With r2SCAN, we obtain for VPt3 [P63/mmc] a density of 17.90 g cm⁻³, an energy above the lowest-energy combination of other phases of 25 meV/atom, a cohesive energy per atom of 5.93 eV per atom and a density of states at the Fermi level of 1.14 per eV per atom.
Calculations on the (210) surface of LiScNiGe [F-43m] (no spin) with r2SCAN+rVV10 yield a WF of 3.32 eV.
Calculations on Mn$_{3}$MoN$_{4}$ [P6$_{3}$/mmc] with HSE06 yield a calculated energy gap of 0.00 eV.
With the study of doping limits (r2SCAN, against HSE06's band edges), we obtain for RbTlGaAlS$_{4}$ [C2/c] an n-type doping limit (E$_{CBM}$ − E$_{F}$) of 0.90 eV.
Calculations on Ti$_{18}$Al$_{5}$Sb$_{6}$N$_{9}$ [Cm] with r2SCAN yield a formation enthalpy of -1.14 eV per atom.
With r2SCAN, we obtain for Fe$_{13}$Al [P4/mmm] a total magnetic moment per atom of 2.41 μB/atom.
With a learned potential, we obtain for HfV4O12 [P21] (pair: Hf V) an E(lowest other ordering) − E(crystal) from an ML potential (ML-relaxed cells without DFT relaxation, smallest cells only unless clearly negative in another) of 22 meV/atom.
With r2SCAN, we obtain for a (112)-oriented surface of Nd$_{2}$Ni$_{2}$Sn [Immm] (ISPIN = 1) a WF of 3.44 eV.
Calculations on Ac$_{3}$GeSe$_{2}$ [Immm] with r2SCAN yield a bulk modulus K of 60 GPa.
Calculations on Ca$_{3}$HgSn$_{2}$As$_{2}$Se$_{2}$ [P$\bar{3}$m1] with r2SCAN+rVV10 yield a total magnetic moment per atom of 0.00 μB/atom.
Calculations on CsC$_{2}$As [Cmcm] with r2SCAN yield a calculated energy gap of 0.00 eV.
Calculations on the (001) surface of Ba2HfZrN4 [Pmma] with r2SCAN yield a surface energy σ of 0.59 J/m^2.
With r2SCAN+rVV10, we obtain for Na2Mg7 [P-3m1] a density of 1.63 g cm⁻³, an energy above the lowest-energy combination of other phases of 48 meV/atom, a cohesive energy per atom of 1.62 eV per atom and a density of states at the Fermi level of 0.43 per eV per atom.
With Boltzmann equation in PET-OMat, on a structure that the potential relaxed and DFT didn't, we obtain for Rb6Cu3MnTa2Se4S8 [Fddd] (temperature: 300) a mean ratio of phonon linewidth to phonon frequency at 300 K from the Boltzmann equation with MLIP force constants of 6.60 %, a fractional contribution of the wave-like channel to κ$_{ph}$ at T = 300 K from the BTE using a machine-learning potential (MLP) of 48.45 %, a proportion of heat-carrying phonon scattering due to 4-phonon interactions at 300 K (Peierls-Boltzmann equation, machine-learning force field) of 15.9 % and a MLIP-BTE mean free path Λ$_{50}$ at 50% thermal conductivity accumulation at 300 K of 6.4 nm.
With r2SCAN, we obtain for the (112) surface of CuAl2PN4 [I-42m] (remark: may be polar) a surface energy σ of 2.58 J/m^2.
With HSE06, we obtain for K$_{2}$Cu$_{2}$PtS$_{4}$ [C2/m] a calculated energy gap of 0.30 eV.
With HSE06, we obtain for BaTa$_{6}$O$_{16}$ [Amm2] a cell volume per atom of 13.1 Å^3/atom.
Calculations on KTi6Nb3Pb3Sn2 [C2/m] with r2SCAN+rVV10 yield a bulk modulus K of 55 GPa.
Calculations on K3NaSn2Se [Fd-3m] with r2SCAN+rVV10 yield a total magnetic moment per atom of 0.00 μB/atom.
With r2SCAN+rVV10, we obtain for ThHf$_{2}$S$_{6}$ [P$\bar{3}$1m] a total magnetic moment per atom of 0.00 μB/atom.
Calculations on Ti$_{8}$CdB$_{14}$Sb [Pmn2$_{1}$] with r2SCAN yield a cell volume per atom of 10.0 Å^3/atom.
With r2SCAN+rVV10, we obtain for a (213)-oriented surface of Cu$_{3}$VO$_{4}$ [I$\bar{4}$2m] (remark: perhaps lowered by a distortion) a surface energy σ of 0.72 J/m^2.
With HSE06, we obtain for ordered Cd$_{0.25}$Zn$_{0.75}$P$_{2}$ [C2] a calculated energy gap of 1.98 eV.
Calculations on NaTi$_{7}$V$_{7}$O$_{24}$(SO$_{4}$) [P1] with HSE06 yield a cell volume per atom of 12.2 Å^3/atom.
Calculations on a (010)-oriented surface of Ca$_{4}$Al$_{6}$O$_{12}$(O$_{2}$) [Fmm2] with r2SCAN yield a surface energy σ of 1.28 J/m^2.
With r2SCAN, we obtain for CaMg$_{3}$Ni$_{2}$H$_{8}$ [P$\bar{1}$] a cell volume per atom of 10.4 Å^3/atom.
With r2SCAN, we obtain for Fe$_{3}$Co [P4$_{2}$/mmc] a density of 8.19 g cm⁻³, an energy above the lowest-energy combination of other phases of 1 meV/atom, a cohesive energy per atom of 4.81 eV per atom and a density of states at the Fermi level of 0.31 per eV per atom.
Calculations on a (102)-oriented surface of tetragonal KSbF$_{6}$ [P4$_{2}$/mcm] with r2SCAN yield a surface energy σ of 0.13 J/m^2.
Calculations on LuPt5Si [P4/mmm] with r2SCAN yield a formation enthalpy of -1.02 eV per atom.
With r2SCAN, we obtain for Ga$_{3}$BAs$_{4}$ [Pmn2$_{1}$] a formation enthalpy of -0.29 eV per atom.
With r2SCAN, we obtain for YNi [Cmcm] a cell volume per atom of 20.1 Å^3/atom. In the lab, YNi (Pnma) shows a volume of 20.34 Å³/atom (diffraction).
Calculations on NaScTi$_{2}$Se$_{2}$S$_{4}$ [C2/m] with r2SCAN+rVV10 yield a bulk modulus K of 34 GPa.